First-principles data

We ran MS1 on tetragonal Hf2NbSb (P4/mmm, #123) and found that its volume per atom is 20.2 A^3/atom.
We ran r2SCAN on orthorhombic HfTaW4 (Cmmm, #65) and found that its crystal density is 17.89 g cm⁻³, its mean nearest-neighbor separation is 2.753 Å, its cell parameter a is 4.539 Å, its b lattice parameter is 9.857 Å, its lattice parameter c is 4.543 Å and its Hf-site bond length averaged over the 8 nearest neighbours is 2.851 Å.
We ran PBEsol on orthorhombic Hg4CdSSe4 (Imm2, #44) (remark: without LO-TO splitting) and found that its highest-frequency Γ mode without LO–TO splitting is 247 cm^-1.
We ran LDA on orthorhombic BaSeBr (Immm, #71) (lattice fixed to that of BaSBr) and found that its calculated bandgap is 1.47 eV.
We ran N12 on Cs3AuI2 (I4/mmm) and found that its directionally averaged hole effective mass (harmonic mean) is 1.429 m_e, its modulus of rigidity (Hill average) is 4.04 GPa, its Hill-averaged Young's modulus is 10.29 GPa, its c11 is 12.76 GPa and its c12 is 7.81 GPa.
When monoclinic Na2YBiTe3Se (Pm, #6) (biaxially strained by -1% in the (010) plane) is calculated with HSE06, the calculated direct band gap is 2.266 eV.
We ran PET-OMAD-S (machine-learned potential) on trigonal Mg2Y2LuIn (P-3m1, #164) (biaxially strained by +1.5% in the (0001) plane) and found that its lowest zone-centre optic mode frequency (negative when imaginary) is 65.42 cm^-1.
When monoclinic CsAg2TlCl4 (P2/m, #10) (lattice fixed to that of CsK2TlCl4) is calculated with HSE06, the calculated bandgap is 3.84 eV.
We ran PBEsol on tetragonal Cs2N3I (P4/mbm, #127) and found that its lowest zone-centre optic mode frequency (negative when imaginary) is 42.23 cm^-1, its orientationally averaged electronic relative permittivity ε_r,∞ is 3.091, its mean long-wavelength refractive index is 1.758 and its optical anisotropy Δn (n_e − n_o) is -0.122.
We ran PBEsol on tetragonal La2PSe (P4/mmm, #123) (lattice fixed to that of La2AsSe) and found that its ρ(300 K) is 19.8 μΩ cm.
We ran GLLB-SC on HfTiN2O (I4mm) (+0.8% biaxial strain in the (110) plane) and found that its calculated bandgap is 2.36 eV.
When α-GeS (+4.5% [010]/[100] shear strain) is calculated with HSE06, the calculated bandgap is 1.72 eV. Experimentally, unstrained GeS (Pnma) has a band gap of 1.6 eV.
When tetragonal CaAl2Te4 (P4/nbm, #125) (biaxially strained by -0.5% in the (001) plane) is calculated with WC, the volume per atom is 30.0 A^3/atom.
We ran HSE06 on NiCuIn4 (P4/mmm) (on the lattice of NiAuIn4) and found that its calculated bandgap is 0.00 eV.
We ran MACE-MPA-0 (machine-learned potential) on trigonal ordered Ga0.625In0.375P (P3m1, #156) and found that its E_form is -0.32 eV per atom.
We ran rVV10 on Al4Se3S3 (Cm) and found that its volume per atom is 21.9 A^3/atom.
When Zn4S2SeTe (Cm) (on the lattice of Sn4S2SeTe) is calculated with PBEsol (remark: without LO-TO splitting), the highest-frequency Γ mode without LO–TO splitting is 331 cm^-1.
We ran r2SCAN on monoclinic SrCa4CdSe6 (C2/m, #12) (-3.6% (010) biaxial strain, out-of-plane dimension fixed) and found that its calculated direct band gap is 2.683 eV.
When ST12 Ge is calculated with LDA, the volume per atom is 20.0 A^3/atom. Measurements on it find a volume of 20.45 Å³/atom (diffraction).
When trigonal Hf2TiS4Se2 (P3m1, #156) (lattice fixed to that of Hf2SnS4Se2) is calculated with SevenNet-l3i5+D3(BJ) (machine-learned potential) (remark: without LO-TO splitting), the highest-frequency Γ mode without LO–TO splitting is 328 cm^-1.
We ran SevenNet-0 (machine-learned potential) on RhPt5 (C2/m) and found that its B_0 is 248 GPa.
When 3R-MoSe2 (uniaxial strain ∥ [11-20]: -1%) is calculated with r²SCAN+D3(BJ), the calculated direct band gap is 1.603 eV. When unstrained MoSe2 (P63/mmc) is measured, the smallest direct gap is 1.47 eV (single crystal, optical absorption).
When tetragonal ordered Cd0.5Hg0.5S (I-42d, #122) (biaxially strained by +1.5% in the (100) plane) is calculated with optB88-vdW, the volume per atom is 26.6 A^3/atom.
We ran r2SCAN on tetragonal BeCN2 (I-42d, #122) and found that its volume per atom is 9.4 A^3/atom.